{"compound": "Re3Fe", "space_group": "P63/mmc", "method": "r²SCAN", "net magnetic moment μ [μB per atom]": 0.4}
{"compound": "Rb2Te5", "space_group": "C2/m", "system": "(100) surface", "method": "r²SCAN", "surface energy σ [J/m²]": 0.2}
{"compound": "Sc3SnB", "space_group": "Pm-3m", "system": "compare: elements", "expt.": "volume 19.10 Å³/atom (diffraction)", "method": "RPBE", "V_0 (RPBE) [Å3/atom]": 20.72, "RPBE formation energy [eV/atom]": -0.595}
{"compound": "HfMn3", "space_group": "P3m1", "method": "r²SCAN", "ρ [g/cm3]": 9.16, "energy relative to competing phases [meV/atom]": 36, "cohesive energy [eV/atom]": 4.12, "N(E_F) [per eV per atom]": 0.57}
{"compound": "BFeNi2", "space_group": "Pnma", "method": "r2SCAN+DMFT at 600 K with a fixed double counting", "relative change in ρ at one-tenth of the assumed scattering rate [%]": 4, "DMFT power factor in the paramagnetic state at 600 K [μW/(cm K²)]": 0.2, "paramagnetic-state electron thermal conductivity at 600 K from dynamical mean-field theory [W/m·K]": 12.1}
{"compound": "Ag2GaAlO4", "space_group": "C2/m", "method": "r²SCAN", "compression modulus [GPa]": 167}
{"compound": "ErNi4P2", "space_group": "P42/mnm", "method": "r²SCAN", "V/N [Å3/atom]": 13}
{"compound": "C2CoLi2O6", "space_group": "P21/c", "method": "r2SCAN+U", "ρ [g/cm3]": 3.01, "energy relative to competing phases [meV/atom]": 97}
{"compound": "Ni2Si", "space_group": "I4/mmm", "expt.": "Ni2Si (Pbnm, Pnma): bulk modulus 147 GPa (third-order Birch-Murnaghan fit to 75 GPa, X-ray diffraction)", "method": "r²SCAN", "compression modulus [GPa]": 186}
{"compound": "Al4GdNd3O12", "space_group": "Pm", "method": "Boltzmann equation in r2SCAN", "fractional contribution of intermode tunnelling to κ_ph at T = 300 K from the phonon Boltzmann equation in r2SCAN [%]": 12.70, "mean relative phonon linewidth at 300 K (r2SCAN) [%]": 2.2}
{"compound": "C2GaTi4", "space_group": "Cmcm", "method": "r2SCAN+rVV10", "ρ [g/cm3]": 5.24, "energy relative to competing phases [meV/atom]": 36, "cohesive energy [eV/atom]": 6.27, "N(E_F) [per eV per atom]": 0.50}
{"compound": "Al3LiRh", "space_group": "Cmcm", "method": "r2SCAN+rVV10, at 300 K with vibrations", "vibrationally corrected r²SCAN volume at 300 K [Å3/atom]": 13.99}
{"compound": "Zr4GaC3", "space_group": "P63/mmc", "system": "(10-12) surface", "method": "r²SCAN", "surface energy σ [J/m²]": 2.3}
{"compound": "NaCl-type CHf", "expt.": "shear modulus 179 GPa (ceramic, 298 K, self-bonded sintered compact), Young's modulus 424 GPa (rock salt)", "method": "GGA-PBEsol", "rigidity modulus [GPa]": 191, "Young's modulus of elasticity [GPa]": 456}
{"compound": "Br4FeMg", "space_group": "R-3m", "method": "r2SCAN+U", "formation energy from the elements [eV/atom]": -1.3}
{"compound": "Ag2F6Ni", "space_group": "P42/mnm", "system": "(102) facet", "method": "r²SCAN", "surface energy σ [J/m²]": 0.5}
{"compound": "O6PbZr2", "space_group": "P-31m", "method": "B3LYP", "net magnetic moment μ [μB per atom]": 0.0}
{"compound": "AlOY3", "space_group": "Pm-3m", "method": "Meep, on r2SCAN", "wire grid polarizer contrast ratio at 365 nm [dB]": 19.2, "wire-grid polarizer transmittance at 365 nm [%]": 63}
{"compound": "Ge3Mo5", "space_group": "I4/mcm", "system": "(211) facet", "method": "r²SCAN", "work function φ [eV]": 4.5}
{"compound": "Cd3O11Ta6", "space_group": "P-3m1", "method": "r2SCAN+rVV10", "largest longitudinal-mode acousto-optic figure of merit [10⁻¹⁵ s³/kg]": 586.13, "largest Brillouin scattering figure of merit n⁷p²/ρv [10⁻⁹ m² s/kg]": 12381, "orientation-averaged dn/dp [10⁻³ per GPa]": -24.46, "maximum stress-optic constant C [per TPa]": 29.75}
{"compound": "Fe5Pt4", "space_group": "I4/mmm", "method": "r²SCAN", "V/N [Å3/atom]": 14}
{"compound": "ZnAl4As4Se", "space_group": "R3m", "method": "evGW0 from r2SCAN", "minimum direct band gap (evGW0) [eV]": 2.86}
{"compound": "Ga2Mg3Se6", "space_group": "C2", "system": "bands: hse06, direction: fastest, kelvin: 300, field: 100, length: 50, alpha: 3.04", "method": "ensemble Monte Carlo (on r2SCAN's valleys corrected by HSE06, with an input set by hand)", "remark": "with an input chosen by hand", "mean electron velocity over the first 50 nm of travel (E = 100 kV/cm) [10⁷ cm/s]": 1.38, "electron drift mobility in the field direction from Monte Carlo simulation [cm² V⁻¹ s⁻¹]": 330}
{"compound": "α-BMo", "method": "isotropic Eliashberg theory in r2SCAN", "isotropic Eliashberg T_c [K]": 0.7}